First-principles data

HSE12 gives PtSe2 (space group P63/mmc) a theoretical band gap of 0.0 eV. In experiments on PtSe2 (1T, P-3m1), the band gap is 0.62 eV (film, bilayer, scanning tunneling spectroscopy). r2SCAN+rVV10 gives Ge2N2O (space group Imm2) (+2% biaxial strain in the (100) plane) a volume of 14 Å³ per atom. Measurements on unstrained Ge2N2O (Cmc21) find a volume of 13.68 Å³/atom (diffraction). HSE06 hybrid DFT predicts that ZnMgSrF6 (space group P312, no. 149) (+0.5% biaxial strain parallel to (0001)) has a theoretical smallest direct gap of 7.798 eV, an energy relative to the unstrained cell of 0.133 meV/atom and a mean in-plane stress, positive in tension of 0.558 GPa. DFT (PBEsol) gives AuInSTe (space group R3m) a bulk modulus of 55 GPa. rev-vdW-DF2 gives LaFCl2 (space group P63/mmc, no. 194) (+1.6% biaxial strain parallel to (0001), zero out-of-plane strain) an energy relative to the unstrained cell of 5.882 meV/atom and a mean in-plane stress, positive in tension of 2.386 GPa. PET-MAD-S 1.6 (machine-learned potential) predicts that K6H4ClF (space group C2/m, no. 12) has an energy of formation of -1.0 eV per atom. r2SCAN meta-GGA predicts that Tl2CuCl2Br2 (space group I4/mmm) has a lattice constant a of 4.857 Å, a lattice constant c of 16.26 Å, a density of 6.084 g/cm³, a mean distance to the nearest neighbour of 2.720 Å, a shortest distance from Cu to its first shell of neighbours of 2.429 Å and a longest distance from Cu to its first shell of neighbours of 2.576 Å. DFT (PBEsol) predicts that Al2CoIr (space group P4/mmm, no. 123) (+1% biaxial strain parallel to (001)) has a volume of 13 Å³ per atom. DFT-LDA predicts that Cu3Si2GeP6 (space group C2, no. 5) (remark: doubtful: it includes the strain energy of another functional's geometry) has an energy of formation of -0.1 eV per atom. HSE12s+SOC gives AlTa2C MAX phase (space group P63/mmc, no. 194) (10 GPa) a density of states within about 0.2 eV of the Fermi level of 0.285 states/eV per atom. HSE06 hybrid DFT predicts that CrTi2N3 (space group I4/mmm, no. 139) (-1.5% biaxial strain parallel to (001)) has a largest spin moment on one atom of 2.406 μB. mBEEF predicts that cubic SrTiO3 (space group Pm-3m) (+1.2% biaxial strain in the (111) plane) has a theoretical smallest direct gap of 2.553 eV. Experimentally, unstrained SrTiO3 (cubic perovskite, Pm-3m) has a smallest direct gap of 3.77 eV (single crystal, 300 K, spectroscopic ellipsometry). WC predicts that LiSbF6 (space group Fm-3m, no. 225) has a volume of 15 Å³ per atom. r2SCAN+D4 predicts that SiS2 (space group Pa-3) has an energy relative to the P6322 structure of 214.5 meV/atom. DFT-LDA predicts that Cu3V (space group Pm-3m, no. 221) has a density of states within about 0.2 eV of the Fermi level of 0.791 states/eV per atom, a mean Fermi velocity of 2.987 10⁵ m/s, a spin polarisation near the Fermi level of -15.35 %, an elastic constant C11 of 208.6 GPa, an elastic constant C12 of 152.2 GPa and an elastic constant C44 of 80.71 GPa. DFT-LDA gives MnS (space group P63/mmc, no. 194) a net moment of 0.0 μB per atom. r2SCAN+D3(BJ) predicts that PbAl2MgO6 (space group P-3m1, no. 164) has a volume of 11 Å³ per atom. DFT (PBEsol) predicts that IrLaBa2O6 (space group C2/m, no. 12) (-0.5% biaxial strain parallel to (001)) has a theoretical band gap of 0.0 eV. HSE06 hybrid DFT predicts that Si3O4 (space group Pbam) (remark: doubtful: it includes the strain energy of another functional's geometry) has an energy of formation of -1.9 eV per atom. rev-vdW-DF2 gives Hf3S5Te (space group P3m1, no. 156) (+3.6% biaxial strain parallel to (0001)) a volume of 24 Å³ per atom. WC gives InCuO2 (space group C2, no. 5) (with the lattice vectors of CuGaO2) a theoretical band gap of 0.0 eV. r2SCAN meta-GGA gives CuPdLa2Ge2 (space group P-6m2, no. 187) an energy of formation of -0.9 eV per atom. HISS predicts that Ir3Ru2NiBa3As6 (space group F222, no. 22) (-1.2% biaxial strain parallel to (100)) has a density of states within about 0.4 eV of the Fermi level of 0.409 states/eV per atom. SOGGA gives Pt4CuZn3 (space group I4/mmm) (+3% biaxial strain in the (110) plane) a theoretical band gap of 0.0 eV.